MgSc2CSb (P4/mmm); HSE; incompressibility 100 GPa
CaAlSi (I41md); GGA-PBEsol; calculated band-gap energy 0.00 eV; vs measured: CaAlSi (P-6m2): band gap 0 eV (a metal, no gap)
Mg3HgO4 (P-43m); MS2; calculated band-gap energy 1.28 eV
CaCuP (P63/mmc); HSE (remark: doubtful); calculated band-gap energy 0.45 eV; vs measured: CaCuP (hexagonal, planar Cu-P sheets, P63/mmc): band gap 0.9 eV (film, optical transmission and reflection)
SiSeO (I2_12_12_1); r²SCAN; formation enthalpy -1.63 eV/atom
CrMn2Ga (Fm-3m), +2.4% biaxial strain in the (001) plane, other dimensions held; PET-OMat-S (machine-learned potential); lowest Γ-point phonon frequency excluding acoustic modes (imaginary reported as negative) 132.0 cm⁻¹
LaScPt2Zn (I-4m2), in the unit cell of SrScPt2Zn; DFT-LDA; DOS within ~0.2 eV of EF 0.764 states/eV per atom
HfRu2B2 (I4/mmm); GGA-PBEsol; C33 365.5 GPa; C44 115.1 GPa; Poisson's ratio (Voigt–Reuss–Hill average) 0.334; longitudinal sound speed in the polycrystalline material 5.888 km s⁻¹; S-wave velocity of the polycrystalline material 2.937 km s⁻¹; Debye temperature derived from elastic moduli 430.4 K